In4GaAlAs6 (indium gallium aluminum arsenide) (space group P3m1, no. 156) by PET-MAD-S 1.6 (machine-learned potential) => volume 26.6 Å³/atom
BiScO3 (bismuth scandate) (space group P3m1, no. 156) by DFT-PBEsol => density 7.636 g/cm³, mean distance to the nearest neighbour 2.212 Å, lattice constant a 3.565 Å, mean distance from the Bi site to its 6 nearest neighbours 2.400 Å
TiO2 (titania) (space group P63/mmc, no. 194) by PET-OMat-S (machine-learned potential) => volume 24.8 Å³/atom; vs experiment: TiO2 (P42/mnm): volume = 10.41 Å³/atom (diffraction)
MgCdZn2O4 (magnesium cadmium zinc oxide) (space group P3m1, no. 156) by PBE+D3(BJ) (remark: doubtful: it includes the strain energy of another functional's geometry) => formation energy -1.75 eV/atom
Co2NiSi6 (cobalt nickel silicide) (space group I4/mmm, no. 139), -2.4% biaxial strain in the (001) plane by DFT-PBEsol => density of states within about 0.2 eV of the Fermi level 0.247 states/eV per atom, energy relative to the unstrained cell 10.93 meV/atom, mean in-plane stress, positive in tension -5.914 GPa
Pt2Si (space group P-62m), at 5 GPa by DFT-PBEsol => lattice constant a 6.456 Å, lattice constant c 3.509 Å, density 16.45 g/cm³, mean distance to the nearest neighbour 2.415 Å, mean distance from the Pt site to its first shell of neighbours 2.653 Å; vs experiment: Pt2Si (Fe2P type, P-62m) at ambient pressure: a = 6.44, c = 3.573 Å; Pt2Si (β, Fe2P type, P-62m) at ambient pressure: density = 16.271 g/cm³ (X-ray density)
Al4P3As (space group I-42m, no. 121) by DFT-PBEsol => bulk modulus 83 GPa
ScCd2 intermetallic (space group P6/mmm, no. 191), at 3 GPa by DFT-PBEsol => theoretical band gap 0.00 eV
CdSnO2 (space group P4/nmm) by PBE+D3(BJ) => density 6.729 g/cm³, mean distance to the nearest neighbour 2.241 Å, lattice constant a 4.053 Å, lattice constant c 7.904 Å, mean distance from the Cd site to its 4 nearest neighbours 2.224 Å
wurtzite aluminium phosphide (space group P63mc, no. 186), +2% uniaxial strain along [1-100] by GFN1-xTB (tight binding) (remark: without LO-TO splitting) => highest zone-center phonon frequency 367 cm-1
Al2ScN3 (aluminum scandium nitride) (space group P3m1, no. 156) by DFT-PBEsol => hole mass (harmonic mean over directions) 1.895 m_e
Ge2STe (space group Pm), +2% biaxial strain in the (001) plane by MACE-MPA-0 (machine-learned potential) => energy relative to the unstrained cell 4.958 meV/atom, mean in-plane stress, positive in tension 1.461 GPa
Ta3CP2 (space group R32, no. 155) by DFT-PBE => formation energy -0.54 eV/atom
Cd2AsI (space group R-3m, no. 166) by DFT-PBEsol => volume 26.0 Å³/atom
BaO2 (barium peroxide) (space group I4/mmm, no. 139), on the lattice of SrO2 by r²SCAN+rVV10 => shear modulus (Hill average) 52.25 GPa, Young's modulus (Hill average) 142.2 GPa, elastic constant C11 277.3 GPa, elastic constant C12 240.0 GPa, elastic constant C13 57.32 GPa
Li2AuGe (lithium gold germanide) (space group F-43m, no. 216), on the lattice of Li2AuSn by PBE+D3(BJ) => density of states within about 0.2 eV of the Fermi level 0.282 states/eV per atom, mean Fermi velocity 9.030 10⁵ m/s